{"compound": "W2VSnS8", "space_group": "Imm2", "system": "(010) in-plane biaxial strain of -0.75%", "method": "r2SCAN+D3(BJ)", "volume per atom [Å^3/atom]": 18.8}
{"compound": "MgZnPbVO6", "space_group": "R3", "method": "HLE17", "density of states within about 0.2 eV of the Fermi energy [states/eV per atom]": 0.376}
{"compound": "MgZnS2", "space_group": "Pmc21", "system": "-1.2% uniaxial strain along [010]", "method": "M05-2X", "calculated Eg [eV]": 6.05}
{"compound": "La3ZnN", "space_group": "P4/mmm", "method": "WC", "density of states within about 0.2 eV of the Fermi energy [states/eV per atom]": 0.864}
{"compound": "IrCo3Ni", "space_group": "Imm2", "method": "r2SCAN", "density of states within about 0.4 eV of the Fermi energy [states/eV per atom]": 1.013, "arithmetic mean of the Voigt and Reuss shear moduli [GPa]": 103.3, "Hill-averaged Young's modulus [GPa]": 268.2, "largest local spin magnetic moment μ_spin [μB]": 2.017, "ν_VRH": 0.299, "polycrystalline longitudinal elastic wave velocity vl [km/s]": 5.413}
{"compound": "In2HfSiO7", "space_group": "Cm", "system": "+0.8% uniaxial strain along [001]", "method": "evGW@r2SCAN", "calculated min. direct gap [eV]": 5.501}
{"compound": "KLiSn4Cl10", "space_group": "I422", "system": "at 3 GPa", "method": "r2SCAN", "remark": "doubtful", "conduction-band effective mass [mₑ]": 0.50}
{"compound": "ZnBi2", "space_group": "P-3m1", "system": "+3.6% shear deformation between [1-100] and [0001]", "method": "PBEsol", "average band velocity magnitude at EF [10⁵ m/s]": 7.660, "shear stress component [GPa]": 0.802}
{"compound": "Cu2CoPbSe4", "space_group": "I-42m", "method": "r2SCAN", "magnetic moment per atom [Bohr magnetons per atom]": 0.32}
{"compound": "CrSI", "space_group": "Pmmn", "method": "r2SCAN+rVV10", "volume per atom [Å^3/atom]": 25.6}
{"compound": "LaKSeTe", "space_group": "R3m", "method": "DSH", "calculated Eg [eV]": 2.95}
{"compound": "TaNbIr6", "space_group": "P-6m2", "system": "+4.5% biaxial strain in the (0001) plane", "method": "PBEsol", "density of states within about 0.2 eV of the Fermi energy [states/eV per atom]": 0.458, "ΔE vs. the undeformed cell [meV atom⁻¹]": 115.0, "mean in-plane stress (negative in compression) [GPa]": 24.99}
{"compound": "Ba2AgLiTe2F2", "space_group": "P-4m2", "system": "+4.5% shear strain between [001] and [100]", "method": "r2SCAN", "average distance from each atom to its closest neighbor [Å]": 2.731, "minimum first-shell coordination distance d_min of Te [Å]": 2.797, "longest center-to-vertex distance in the Te coordination polyhedron [Å]": 2.895}
{"compound": "C8H6S2", "space_group": "P2_1/c", "method": "r2SCAN+D4", "calculated min. direct gap [eV]": 2.812}
{"compound": "InSbS2", "space_group": "C2/m", "method": "r2SCAN", "conduction-band effective mass [mₑ]": 0.18}
{"compound": "Mn4Co8ZnIn3", "space_group": "Pm-3m", "system": "(110) in-plane biaxial strain of +1%", "method": "PBEsol", "magnetic moment per atom [Bohr magnetons per atom]": 1.03}
{"compound": "3R-LaCuO2", "system": "(10-10) in-plane biaxial strain of -0.8%", "method": "r2SCAN+D4", "ΔE vs. the undeformed cell [meV atom⁻¹]": 1.431, "mean in-plane stress (negative in compression) [GPa]": -1.603}
{"compound": "Pd5CuP", "space_group": "P4/mmm", "method": "HSE06", "remark": "doubtful: it includes the strain energy of another functional's geometry", "E_form [eV/atom]": -0.45}
{"compound": "CaRhCl6", "space_group": "R-3", "system": "+3.38% shear deformation between [0001] and [11-20]", "method": "OFR2", "density of states within about 0.2 eV of the Fermi energy [states/eV per atom]": 0.827}
{"compound": "Cd3BeS2Te2", "space_group": "Pm", "method": "HSE06", "conduction-band effective mass [mₑ]": 0.18}
{"compound": "Hg2PbSiP4", "space_group": "I-4", "method": "PET-OMAD-S+D3(BJ) (machine-learned potential)", "remark": "without LO-TO splitting", "maximum zone-center phonon frequency (no LO-TO splitting) [cm^-1]": 454}
{"compound": "K2ZrTaN6", "space_group": "Fm-3m", "method": "PBEsol", "volume per atom [Å^3/atom]": 14.8}
{"compound": "NaFeP", "space_group": "P4/nmm", "method": "MACE-MPA-0 (machine-learned potential)", "arithmetic mean of the Voigt and Reuss shear moduli [GPa]": 40.59, "Hill-averaged Young's modulus [GPa]": 92.56, "elastic tensor component C11 [GPa]": 140.9, "elastic tensor component C12 [GPa]": 33.76, "elastic tensor component C13 [GPa]": 19.41, "elastic tensor component C33 [GPa]": 38.13}
{"compound": "C2H2BClF3N", "space_group": "P-1", "system": "at 1 GPa", "method": "rVV10", "volume per atom [Å^3/atom]": 11.5, "expt.": "C2H2BClF3N (P-1) at ambient pressure: volume = 12.98 Å³/atom (173 K, diffraction)"}